ordered Cd0.25Zn0.75S (No. 38) / HISS / calculated smallest direct gap 3.480 eV [experimental value: Cd0.25Zn0.75S (alloy, P63mc): band gap = 3.2 eV (film, optical absorption)]
HfHgTe2 (No. 156) / PET-OMat-S (machine-learned potential) (remark: without LO-TO splitting) / highest zone-center phonon 172 cm-1
ordered In0.8Ga0.2As0.4Sb0.6 (No. 160) / TM (remark: doubtful: it includes the strain energy of another functional's geometry) / formation energy -0.07 eV/atom
CsAuZnTe2 (No. 67) / sX-LDA / calculated smallest direct gap 2.562 eV
TiNb2Mn3 (No. 123) / SevenNet-l3i5 (machine-learned potential) / shear modulus (Hill average) 44.60 GPa / Young's modulus (Hill average) 124.3 GPa / elastic constant C11 257.0 GPa / elastic constant C12 152.3 GPa / elastic constant C13 163.1 GPa / elastic constant C33 291.2 GPa
HfMnAu4 (No. 12), sheared by +1.5% between the [010] and [100] axes / r²SCAN+rVV10 / density of states within about 0.2 eV of the Fermi level 0.313 states/eV per atom / spin polarisation near the Fermi level 23.19 % / largest spin moment on one atom 4.332 μB / energy relative to the unstrained cell 0.944 meV/atom / shear stress 1.148 GPa
VPd2Zn (P4/mmm) / r²SCAN / density of states within about 0.2 eV of the Fermi level 0.579 states/eV per atom / mean Fermi velocity 4.282 10⁵ m/s
ordered Mg0.75Zn0.25Se (No. 215) / r²SCAN / formation energy -1.30 eV/atom
ScAl5N6 (No. 115), +1.6% biaxial strain parallel to (110), zero out-of-plane strain / DD-RSH-CAM / calculated smallest direct gap 4.667 eV
BaSb2O6 (barium metaantimonate) (No. 12) / MACE-MPA-0+D3(BJ) (machine-learned potential) / volume 16.4 Å³/atom [experimental value: BaSb2O6 (P-31m): volume = 15.59 Å³/atom (294 K, diffraction)]
Zr2SbS (No. 160), cell parameters taken from Ti2SbS / GGA-PBEsol / resistivity times mean free path, ρλ (in the basal plane) 10.94 10⁻¹⁶ Ω m² / resistivity times mean free path, ρλ (along c) 11.62 10⁻¹⁶ Ω m²
Li5CuO4 (No. 12), -1.5% biaxial strain parallel to (100), zero out-of-plane strain / HSE06 / calculated smallest direct gap 3.229 eV / energy relative to the unstrained cell 2.904 meV/atom / mean in-plane stress, positive in tension -3.428 GPa
Cd3Pd3Zn2 (Immm) / HSE06 / volume 16.6 Å³/atom
MnRu2As (No. 225) / r²SCAN+rVV10 / volume 13.4 Å³/atom
ordered Ta1.5Nb0.5W (No. 123) / rev-vdW-DF2 / lowest optical phonon at the zone centre (negative if imaginary) 63.89 cm⁻¹
Mg5ZnO6 (No. 187) / LDA / volume 10.9 Å³/atom